YbCuAs2 (P4/nmm): calculated and measured properties

Lattice constant a
- calculated, r2SCAN: 3.893 Å
- expt.: 3.842 Å

Volume
- calculated, r2SCAN: 18.48 Å³/atom
- calculated, PBEsol: 17.74 Å³/atom
- calculated, PET-OMat-S (machine-learned potential): 18.25 Å³/atom
- expt.: 17.98 Å³/atom (diffraction)

Lattice constant c
- calculated, r2SCAN: 9.744 Å
- expt.: 9.729 Å (ZrCuSi2 type, 20 K, neutron powder diffraction)